Crystal & Symmetry & System & Method & Remark & Calculated electronic band gap [eV] & measured \\
\hline
C22H15Cl2O6P & P1 & - & MGGAC & - & 3.94 & - \\
Na$_6$GeSO$_8$ & I4$_1$/amd, No. 141 & - & DFT-PBEsol & - & 2.72 & - \\
Zr$_4$NbC$_4$ & I4/m, No. 87 & - & HSE12s & - & 0.00 & - \\
TiW$_2$S$_8$ & P$\bar{3}$m1, No. 164 & using the HfW$_2$S$_8$ cell parameters & HSE06+D3(BJ) & - & 0.84 & - \\
Pt & - & uniaxially strained by -3.6% along [001], zero transverse strain & BLYP & - & 0.00 & unstrained Pt (Fm-3m): band gap 0 eV (a metal, no gap) \\
ZnAl2SnN4 & P1 & - & DFT-HSE06 & - & 1.92 & - \\
SiSb$_4$Te$_7$ & P$\bar{3}$m1, No. 164 & - & PBEsol0 & doubtful & 1.03 & - \\
gamma-PbGe$_4$O$_9$ & - & under uniaxial strain of +1.2% in the [100] direction & HSEsol & - & 5.21 & - \\
SnZnSeTe & P6$_3$mc, No. 186 & - & r2SCANh & - & 1.09 & - \\
C$_5$H$_{13}$Cl$_3$N$_2$Zn & P2$_1$, No. 4 & pressure: 8 GPa & HSE06+D3 & - & 7.11 & - \\
TiPt2S5Se & P3m1 & -1% biaxial strain in the (0001) plane & M06-SX & - & 0.67 & - \\
Ag6Au2In & Immm & on the lattice of Cu2Ag6In & DFT (LDA) & - & 0.00 & - \\
C3H12AlN & R3m & at 3 GPa & DFT (LDA) & - & 5.10 & - \\
C$_{11}$H$_{12}$FIN$_4$O$_3$ & P1, No. 1 & pressure: 1 GPa & vdW-DF3-opt1 & - & 2.76 & - \\
Au2BiScSe4 & Amm2 & - & DFT-HSE06 & - & 0.76 & - \\
HfSnPtS$_6$ & P$\bar{3}$1c, No. 163 & - & DFT (LDA) & - & 1.25 & - \\
MnSnS$_4$ & P2/m, No. 10 & AFM stacking of FM (001) layers & r2SCAN+rVV10 & - & 0.42 & - \\
Cr2PtB2 & Immm & - & WC & not the ground state; doubtful & 0.00 & - \\
BeHgSn$_2$As$_4$ & I$\bar{4}$, No. 82 & - & DFT-PBEsol & - & 0.00 & - \\
Ta2CoMo6 & C2/m & - & DFT-r2SCAN & - & 0.00 & - \\
PbZrO$_3$ & Amm2, No. 38 & - & QSGW & - & 4.38 & - \\
gamma-GaSe & R3m & +1.5% uniaxial strain along [11-20] & HSE06+D3 & - & 1.75 & unstrained GaSe (R3m): band gap 2.01 eV (295 K, photoluminescence peak) \\
Sr4MgS5 & I4/mmm & - & TASK & - & 3.73 & - \\
scheelite-type KTcO$_4$ & - & (001)-plane biaxial strain: -1.6% & DFT-PBEsol & - & 3.43 & - \\